First-principles data

[HSE] phenacite-type Li2MoO4: Debye temperature (Θ_D) = 356 K
[HSEsol] Eu2 O6 S1 (No. 15): Debye temperature (Θ_D) = 411 K; vs observed: Debye temperature 360 K (powder, calorimetric, common value for Y, La, Eu compounds, ±50 K)
[r²SCANh] In4Se3 (Pnnm): Debye temperature (Θ_D) = 182 K; vs observed: Debye temperature 198 K (from elastic constants, ultrasonic pulse-echo)
[HSE] O4 W1 Zn1 (No. 13): Debye temperature (Θ_D) = 372 K
[r²SCAN0] Ba1 Mn2 P2 (No. 139): Debye temperature (Θ_D) = 312 K; vs observed: Debye temperature 348 K (ThCr2Si2-type tetragonal, single crystal, calorimetric, low-temperature heat capacity)
[PBE0] N1 Ti1: Debye temperature (Θ_D) = 962 K; vs observed: Debye temperature 636 K (B1, calorimetric, computed per mole of metal atoms only, low-temperature specific heat)
[r²SCANh] cubic VO: Debye temperature (Θ_D) = 671 K; vs observed: Debye temperature 614 K
[r²SCAN0] In1 N1: Debye temperature (Θ_D) = 404 K; vs observed: Debye temperature 674 K (300 K)
[r²SCAN0] pyrite-type PtSb2 (Pa-3): Debye temperature (Θ_D) = 328 K; vs observed: Debye temperature 330 K (pyrite, single crystal, 0 K, calorimetric, approximate)
[HSEsol] potassium blue bronze (K3Mo10O30): Debye temperature (Θ_D) = 382 K; vs observed: K0.30MoO3 (alloy, C2/m): Debye temperature 320 K (calorimetric, low-temperature specific heat)
[r²SCAN0] Mn2SiO4 (Pnma): Debye temperature (Θ_D) = 548 K; vs observed: Debye temperature 535.2 K (olivine, single crystal, 298 K, from elastic constants, Hill average of single-crystal constants, resonance)
[r²SCANh] pyrite-type NiSe2 (No. 205): Debye temperature (Θ_D) = 367 K; vs observed: Debye temperature 297 K (calorimetric, low-temperature limit)